DFT results

crystal, space group, system, theory, remark, result, experiment
ordered Ga₀.₅Al₀.₅N, P3m1, "neutral vacancy on the gallium sublattice, 36-atom cell", DFT (PBE), doubtful, net magnetic moment of the simulation cell (spin only) 3 μ_B, -
double perovskite Ba2MgWO6, Fm-3m, "Sb substituting for Mg, 1 in 4", DFT (PBE), -, ΔE_sub 6.55 eV, -
BiNaAsBr, R3m, "neutral vacancy on the bromine sublattice, 28-atom cell", r2SCAN+D3(BJ), -, net magnetic moment of the simulation cell (spin only) 0.995 μ_B; maximum spin magnetic moment on a single atom 0.076 μ_B, -
2H-WS2, P63/mmc, "neutral S vacancy, under +2.4% of biaxial strain in the (0001) plane, 24-atom cell, W-rich", PBE+D3(BJ), -, defect formation enthalpy ΔHf 2.39 eV, -
SnSi₅Ge₆, P3m1, "gallium at the silicon position (site 3 of 5), 1 in 15", DFT (PBEsol), doubtful: it includes the strain energy of another functional's geometry, ΔE_sub -0.20 eV, -
MgZnGe2O6, R3, -, DFT (r2SCAN), -, hole eff. mass (directional harmonic avg.) 2.277 m₀, -
WNbS₄, Pmma, -, optB88-vdW, -, mean atomic volume 19.2 Å³/atom, -
ordered ZrBr₂.₅Cl₁.₅, P1, -, PBE+D3(BJ), -, formation enthalpy -1.74 eV atom⁻¹, -
AlZnSc₂, Fm3̄m, -, DFT (PBEsol), -, mean atomic volume 18.5 Å³/atom, -
In6AlGaSe8, P-42m, -, DFT (PBEsol), -, D_calc 5.753 g cm⁻³; mean NN distance 2.663 Å; a 7.929 Å; c lattice constant 6.508 Å; average distance from Ga to its 4 nearest neighbors 2.446 Å; average distance from Al to its 4 nearest neighbors 2.428 Å, -
β-Sn, I41/amd, "(100) surface, 14.8 Å film", DFT (r2SCAN), -, density of states N(E) averaged over approximately EF ± 0.2 eV 0.484 states/eV per atom, -
SnPb₄S₄Se(100) surface, I4mm, 8.5 Å film, DFT (PBE), -, conduction band minimum below the vacuum level 3.38 eV, -
Cu₂NF, P4̄m2, "neutral vacancy on the nitrogen sublattice, 32-atom cell, from the pure elements", SevenNet-0 (machine-learned potential), -, defect formation enthalpy ΔHf -1.89 eV, -
PtAsBr, P3m1, "sheet, 3 layers", PBE+D3(BJ), doubtful: the gap is so narrow that the bands may be crossed or inverted, calculated minimum vertical band gap 0.873 eV, -
ZrSSe, -, sheet, DFT (r2SCAN), -, calculated electronic band gap 0.94 eV, -
ordered Sn₀.₀₆₂₅Ge₀.₈₁₂₅Si₀.₁₂₅, P3m1, "bismuth at the germanium position (site 8 of 13), 1 in 39", PW91, doubtful: it includes the strain energy of another functional's geometry, ΔE_sub 1.19 eV, -
ordered Mg₀.₈Zn₀.₂O(010) surface, Immm, 8.4 Å film, DFT-LDA, -, conduction band minimum below the vacuum level 2.09 eV, -
Ti2CoAuGe2, Pmn21, "(100) surface, 3.8 Å film", DFT (PBEsol), -, VBM depth below vacuum 4.57 eV, -
zinc-blende GaN, F-43m, -, PBEsol+D3(BJ), -, polycrystalline shear modulus in the Voigt-Reuss-Hill approximation 98.71 GPa; Hill Young's modulus EH 255.5 GPa; elastic tensor component C11 281.3 GPa; elastic tensor component C12 169.8 GPa; elastic tensor component C44 144.6 GPa; polycrystalline Poisson's ratio ν (Hill average) 0.294, "C11 285 GPa (4.7 K, picosecond acoustics); GaN (F-43m): Young's modulus 293 GPa (film, Berkovich nanoindentation), C12 149 GPa (film, 515 nm, 295 K, surface Brillouin scattering), C44 157.7 GPa (film, 515 nm, 295 K, surface Brillouin scattering); GaN (P63mc): shear modulus 123 GPa (isotropic average of measured elastic constants), Poisson's ratio 0.255 (isotropic average of measured elastic constants)"
Cr₂WSi₆, C222, "neutral vacancy on the tungsten sublattice, 36-atom cell, from the pure elements", MACE-MPA-0 (machine-learned potential), -, defect formation enthalpy ΔHf 2.60 eV, -
Hf3CN2, P-3m1, "P substituting for C, 1 in 4", DFT (PBE), -, density of states N(E) averaged over approximately EF ± 0.4 eV 0.293 states/eV per atom, -
Ge5SiN8, Pm, "neutral Ge vacancy (site 3 of 5), 28-atom cell", DFT-LDA, -, net magnetic moment of the simulation cell (spin only) 4 μ_B; maximum spin magnetic moment on a single atom 0.561 μ_B, -
Zn₃MgS₂Te₂(112̄0) surface, P3m1, 4.2 Å film, PET-OMAD-S+D3(BJ) (machine-learned potential), -, specific surface energy 0.53 J m⁻², -
Tl₃AsSe₃(112̄0) surface, R3m, 4.9 Å film, DFT (PBEsol), -, VBM depth below vacuum 4.55 eV, -